Simulation summary

According to SOGGA, Ta5MoC5 in P1 (remark: doubtful: it includes the strain energy of another functional's geometry) has an energy of mixing from Mo6C5 and Ta6C5 in the C2/m structure of -6.839 meV/atom.
At the PBEsol level, lithium incorporated on the titanium sublattice in C54 TiSi2 in Fddd (12.5% Li doping) shows a density of states within about 0.4 eV of the Fermi level of 0.393 states/eV per atom.
At the AM05+SOC level, MnFeCo3PtNi2 in P2/m shows a magnetic moment of 1.56 μB per atom.
According to r²SCAN, the (001) surface of BiRuPb2O6 in P21/c (12.5 Å thick layer) (remark: not the ground state) has a largest spin moment on one atom of 1.657 μB.
At the HSE06 level, a neutral vacant tellurium site in YLaSbTe in R3m (28-atom cell, chemical potentials of the pure elements) (remark: doubtful: it includes the strain energy of another functional's geometry) shows a formation energy of 4.21 eV.
At the PBEsol level, a neutral Cs vacancy (site 4 of 4) in Cs4FeO3 in P-1 (32-atom cell) shows a net spin moment of the cell of 15 μB and a largest spin moment on one atom of 3.022 μB.
According to r²SCAN, SnNi2Tb2 in P4/mbm has a volume of 19.5 Å³ per atom.
At the PBEsol level, lithium incorporated on the palladium sublattice in AlAuPd2 in P4/mmm (1 of 16 replaced) shows a substitution energy of 0.31 eV.
According to r²SCAN, antimony incorporated on the indium sublattice in NaCl-type InAs (1 of 27 replaced) (remark: doubtful) has a density of states within about 0.4 eV of the Fermi level of 0.402 states/eV per atom.
According to mBEEF, the (11-20) surface of Hf2AsP in R3m (9.1 Å thick layer) has a calculated band gap of 0.00 eV.
At the PBEsol level, a neutral vacant manganese site in Pd3Pt4Mn in I4/mmm (32-atom cell, chemical potentials of the pure elements) shows a formation energy of 2.26 eV.
At the HSE06 level, ZnZr4N3 in P63/mmc shows a density of states within about 0.4 eV of the Fermi level of 0.306 states/eV per atom.
According to MGGAC, the (110) surface of TaTi2Ge in P4/mmm (9.4 Å thick layer) has a work function of 4.64 eV.
At the LDA level, chlorine incorporated on the fluorine sublattice (next to 4 Rb) in PdRb3F5 in P4/mbm (1 of 20 replaced) (remark: doubtful: it includes the strain energy of another functional's geometry) shows a substitution energy of 1.82 eV.
At the vdW-DF3-opt2 level, the (101) surface of In4AuPd in P4/mmm (3.7 Å thick layer) (remark: doubtful) shows a density of states within about 0.2 eV of the Fermi level of 0.546 states/eV per atom.
At the r2SCAN+rVV10 level, a neutral vacant sulfur site (site 2 of 2) in ScCsS2 in R3m (28 atoms per supercell) (remark: doubtful: the moment doesn't fit the electron count, so bands are partly filled on this k-mesh) shows a net spin moment of the cell of 1.069 μB and a largest spin moment on one atom of 0.079 μB.
At the PET-OMat-S+D3(BJ) (machine-learned potential) level, ZrIBr in Cm shows a shear modulus (Hill average) of 17.30 GPa, a Young's modulus (Hill average) of 43.07 GPa and a Poisson's ratio (Hill average) of 0.245.
According to HSE12s, the (100) surface of Ga2HfY2 in P4/mbm (14.5 Å thick layer) has a calculated band gap of 0.00 eV.
At the HSEsol level, RhTeCl in C2/m shows a calculated band gap of 1.60 eV. When RhTeCl (C2/m) is measured, the band gap is 0.7 eV (295 K, transmission EELS excitation onset).
According to r²SCAN, Mg4Zn4S7Se in Pm has a lattice constant a of 6.816 Å, a lattice constant b of 3.929 Å and a lattice constant c of 12.85 Å.
According to MACE-MPA-0 (machine-learned potential), PtCoNiCu3 in Cm has a formation energy of 0.01 eV per atom.
According to optB88-vdW, ilmenite-type ZnSnO3 in R-3 has a calculated widest gap near the Fermi level of 1.672 eV and a calculated gap between filled and empty levels of 1.672 eV. In the lab, ZnSnO3 (R-3) shows an optical gap of 3.7 eV (at an unstated temperature, by optical absorption).
According to HSE06, zirconium incorporated on the yttrium sublattice (site 2 of 2) in SnY3Te2 in C2/m (1 of 15 replaced) (remark: doubtful: it includes the strain energy of another functional's geometry) has a substitution energy of 1.75 eV.
At the r²SCAN level, MnZrHfSi2 in C2/m shows a lattice constant a of 9.841 Å, a lattice constant b of 3.890 Å, a lattice constant c of 9.488 Å, a density of 7.918 g/cm³, a mean distance to the nearest neighbour of 2.466 Å and a β of the conventional cell of 118.4 °.
According to r²SCAN, calcium incorporated on the niobium sublattice in L12 Rh3Nb (25% Ca doping) has a density of states within about 0.4 eV of the Fermi level of 0.783 states/eV per atom.
According to HISS, a neutral vacant scandium site in Sc3Y3MgSe8 in R-3m (30 atoms per supercell) has a density of states within about 0.4 eV of the Fermi level of 0.210 states/eV per atom.
According to TASK, the (11-20) surface of Zr2MgN in R3m (9.8 Å thick layer) has a work function of 2.68 eV.
At the MS1 level, the (010) surface of BaN6 in P21/m (6.5 Å thick layer) (remark: doubtful: it includes the strain energy of another functional's geometry) shows a surface energy of 0.30 J/m².
At the SCAN+rVV10 level, RhSrO6At in P312 shows an electron effective mass of 1.53 electron masses.
At the r²SCAN level, Pd3Co2 in R-3m shows a lattice constant a of 2.694 Å and a lattice constant c of 32.25 Å.
According to r²SCAN, Cu3Pd4Mn in P4/mmm (remark: not the ground state) has a lattice constant a of 4.257 Å and a lattice constant c of 6.016 Å.
At the r²SCAN level, copper incorporated on the titanium sublattice in pseudobrookite-type Ti2MgO5 (12.5% Cu doping) shows a lattice constant a of 3.758 Å, a lattice constant b of 9.698 Å, a lattice constant c of 9.917 Å, a mean distance from the doped site to its 6 nearest neighbours of 1.945 Å and a change in volume per atom of -0.464 %.